{"formula": "SiC", "sg": "R-3m, #166", "expt.": "SiC (24-layer polytype, R3m): volume = 10.37 Å³/atom (diffraction)", "xc": "PBEsol", "mean atomic volume [Å3/atom]": 11}
{"formula": "Zr2CoFeIn", "sg": "Cmmm, #65", "xc": "PBEsol", "mean atomic volume [Å3/atom]": 17}
{"formula": "MgZr2O5", "sg": "Cmcm", "xc": "PBEsol", "mean atomic volume [Å3/atom]": 13}
{"formula": "CaZrS3", "sg": "R32, #155", "xc": "WC", "mean atomic volume [Å3/atom]": 23}
{"formula": "rock-salt LiI", "expt.": "volume = 27.00 Å³/atom (diffraction)", "xc": "PBEsol", "mean atomic volume [Å3/atom]": 26}
{"formula": "AlGa4AsSb4", "sg": "Cm", "xc": "LAK", "mean atomic volume [Å3/atom]": 29}
{"formula": "HfHgO3", "sg": "R32", "xc": "PBE", "mean atomic volume [Å3/atom]": 15}
{"formula": "CdTl2In2As4Se", "sg": "R3m, #160", "xc": "PBE", "mean atomic volume [Å3/atom]": 31}
{"formula": "ZrNb2CN2", "sg": "Immm, #71", "xc": "PBEsol", "mean atomic volume [Å3/atom]": 11}
{"formula": "ordered Zr0.5Ti0.5O2", "sg": "I41md, #109", "xc": "PBE", "mean atomic volume [Å3/atom]": 12}
{"formula": "BeBr2", "sg": "Ibam", "expt.": "volume = 26.77 Å³/atom (diffraction)", "xc": "r2SCAN+D3(BJ)", "mean atomic volume [Å3/atom]": 26}
{"formula": "Mg3PbO4", "sg": "I4mm, #107", "xc": "SevenNet-l3i5+D3(BJ) (machine-learned potential)", "mean atomic volume [Å3/atom]": 16}
{"formula": "B27 FeB", "expt.": "volume = 8.23 Å³/atom (300 K, diffraction)", "xc": "SevenNet-0 (machine-learned potential)", "mean atomic volume [Å3/atom]": 8}
{"formula": "Cu5Al", "sg": "C2/m, #12", "xc": "EAM (force field)", "mean atomic volume [Å3/atom]": 12}
{"formula": "Cu2As", "sg": "P4/nmm", "expt.": "volume = 14.21 Å³/atom (diffraction)", "xc": "PBEsol", "mean atomic volume [Å3/atom]": 14}
{"formula": "Li2TaNbO6", "sg": "R3", "xc": "PBE", "mean atomic volume [Å3/atom]": 11}
{"formula": "SiGeS2Se2", "sg": "P1, #1", "xc": "PET-OMAD-S+D3(BJ) (machine-learned potential)", "mean atomic volume [Å3/atom]": 22}
{"formula": "NdY", "sg": "R-3m, #166", "xc": "MACE-MPA-0 (machine-learned potential)", "remark": "not the ground state", "mean atomic volume [Å3/atom]": 34}
{"formula": "PtAu", "sg": "P4/mmm, #123", "xc": "SevenNet-0 (machine-learned potential)", "mean atomic volume [Å3/atom]": 17}
{"formula": "YTaO4", "sg": "I-4m2, #119", "expt.": "YTaO4 (P2/c): volume = 12.25 Å³/atom (diffraction)", "xc": "PBE", "mean atomic volume [Å3/atom]": 15}
{"formula": "Ga3As2PO12", "sg": "C2, #5", "xc": "r2SCAN", "mean atomic volume [Å3/atom]": 13}
{"formula": "CdHgSTe", "sg": "R3m", "xc": "MACE-MPA-0 (machine-learned potential)", "mean atomic volume [Å3/atom]": 32}
{"formula": "B2AsSb", "sg": "P-4m2, #115", "xc": "MACE-MPA-0 (machine-learned potential)", "mean atomic volume [Å3/atom]": 16}
{"formula": "chalcopyrite MgGeP2", "xc": "SevenNet-0 (machine-learned potential)", "mean atomic volume [Å3/atom]": 23}